Simulation summary

| compound | symmetry | case | method | remark | result | experimental value |
|---|---|---|---|---|---|---|
| Pd8Hf | I4/mmm, No. 139 | uniaxially strained by +3% along [001] | WC | - | DOS near E_F (about ±0.2 eV) 0.972 states/eV per atom | - |
| K2AgCoCl6 | P-3m1 | - | DFT-PBEsol | - | electron effective mass m* 1.59 m₀ | - |
| Mn2IrO4 | Imma | Imma order with 46% unlike pairs | DFT-HSE06 | not the ground state | calculated band-gap energy 2.16 eV | - |
| AlIn5P5Sb | Pmm2, No. 25 | - | SOGGA | - | average volume per atom 25.5 Å^3/atom | - |
| Ni5RhWTa | Amm2, No. 38 | - | vdW-DF-cx | - | calculated band-gap energy 0.00 eV | - |
| Hf3Y4 | I4/mmm, No. 139 | - | DFT-r2SCAN | - | DOS near E_F (about ±0.2 eV) 1.463 states/eV per atom; modulus of rigidity (Hill average) 24.47 GPa; aggregate Young's modulus Y (VRH) 63.89 GPa; elastic constant C11 110.1 GPa; elastic constant C12 16.02 GPa; elastic constant C13 42.72 GPa | - |
| TiCu3 | Pm-3m | - | EAM (force field) | - | lowest zone-centre optic mode frequency (negative when imaginary) 143.3 cm⁻¹ | - |
| AuNiPd6 | P4/mmm, No. 123 | nonmagnetic calculation | DFT-r2SCAN | - | DOS near E_F (about ±0.4 eV) 1.710 states/eV per atom | - |
| MgPbSe2 | Cm, No. 8 | - | DFT-r2SCAN | - | hole eff. mass (directional harmonic avg.) 0.636 m₀; E − E(C2/m ordering) -10.64 meV atom⁻¹ | - |
| PbFeBa2O6 | Fm-3m, No. 225 | - | DFT-PBEsol | not the ground state | DOS near E_F (about ±0.2 eV) 0.124 states/eV per atom; spin polarization near E_F -31.86 %; modulus of rigidity (Hill average) 72.05 GPa; aggregate Young's modulus Y (VRH) 183.5 GPa; highest spin magnetic moment among all atomic sites 2.574 μB; Poisson's ratio (Hill) 0.274 | - |
| delafossite CuScO2 | R-3m, No. 166 | - | DFT-PBEsol | doubtful | hole eff. mass (directional harmonic avg.) 0.901 m₀ | - |
| Al5Mo4Ir | P4/mmm, No. 123 | - | DFT-HSE06 | - | DOS near E_F (about ±0.2 eV) 0.467 states/eV per atom | - |
| Ni3Pd3GeSi5 | P4mm, No. 99 | under uniaxial strain of -3.6% in the [110] direction, other dimensions fixed | DFT-r2SCAN | - | mean NN distance 2.341 Å; shortest Ni–neighbor distance in the first coordination shell 2.263 Å; maximum first-shell bond length around nickel 2.832 Å | - |
| hafnium orthosilicate | I41/amd, No. 141 | uniaxially strained by +1% along [001] | DFT-PBEsol | - | average volume per atom 10.9 Å^3/atom | unstrained HfSiO4 (I41/amd): volume = 10.73 Å³/atom (diffraction) |
| BiSrPO6 | P312, No. 149 | - | DFT-r2SCAN | - | ΔH_f -1.96 eV per atom | - |
| PbBaCl4 | P4/mmm, No. 123 | - | DFT-r2SCAN | - | ΔH_f -2.14 eV per atom | - |
| YLiPo2 | R-3m, No. 166 | - | PET-MAD-S 1.6 (machine-learned potential) | - | modulus of rigidity (Hill average) 16.53 GPa; aggregate Young's modulus Y (VRH) 42.45 GPa; elastic constant C11 70.49 GPa; elastic constant C12 20.94 GPa; elastic constant C13 17.08 GPa; elastic constant C33 49.44 GPa | - |
| Ga2ZnIr2Co2Cr | P4mm, No. 99 | - | DFT-HSE06 | - | magnetic moment 0.69 μB per atom | - |
| Au2MnMg | Fm-3m, No. 225 | - | DFT-PBEsol | without LO-TO splitting | top zone-centre optical mode 259 cm⁻¹ | - |
| WMnPd4 | P4/mmm | - | WC | not the ground state | DOS near E_F (about ±0.2 eV) 0.559 states/eV per atom; spin polarization near E_F 3.65 %; highest spin magnetic moment among all atomic sites 3.866 μB | - |
| SnSiGeO6 | P1 | +1.6% biaxial strain in the (010) plane | DFT-r2SCAN | - | electron effective mass m* 0.48 m₀ | - |
| C6HBr2N3O6 | C2, No. 5 | external pressure of 4.5 GPa | HSE06+D3(BJ) | without LO-TO splitting | top zone-centre optical mode 3298 cm⁻¹ | - |
| GaIn2P2As | Cm, No. 8 | - | DFT-PBEsol | - | electron effective mass m* 0.04 m₀ | - |
| SnMnTl4F12 | R-3m, No. 166 | under biaxial strain of +1% in the (0001) plane | MACE-MPA-0 (machine-learned potential) | - | E_strained − E_unstrained 0.338 meV atom⁻¹; half-trace of the in-plane stress tensor (compression negative) 0.260 GPa | - |
| CH5NO2 | Pc, No. 7 | external pressure of 4 GPa | rVV10 | - | average volume per atom 7.4 Å^3/atom | - |
| InNb6Ti | Amm2, No. 38 | - | DFT-PBEsol | - | DOS near E_F (about ±0.2 eV) 0.925 states/eV per atom | - |
| MgEu4Sr | P4/mmm, No. 123 | cell parameters taken from SrCa4Mg | DFT-PBEsol | - | mean NN distance 3.632 Å; Eu-site bond length averaged over the 13 nearest neighbours 3.857 Å | - |
| AuCl3 | P21/c | -1.5% uniaxial strain along [100] | r2SCAN+D3(BJ) | doubtful: the cells may differ in a second way, such as a distortion that only some of them made, so their differences needn't come from the stated change | E_strained − E_unstrained 0.351 meV atom⁻¹ | - |
| Co2PdNi3 | P2/m | - | PBEsol+DMFT | - | calculated band-gap energy 0.00 eV | - |
| Al8Cu4Np | I4/mmm, No. 139 | - | PBEsol+SOC | doubtful | DOS near E_F (about ±0.4 eV) 0.782 states/eV per atom; highest spin magnetic moment among all atomic sites 0.012 μB | - |
| Al2NP | R3m | at 6 GPa | SCAN | - | average volume per atom 14.3 Å^3/atom | - |
| Fe2YSrO5 | P4/mmm, No. 123 | - | DFT-PBEsol | - | ΔH_f -2.28 eV per atom | - |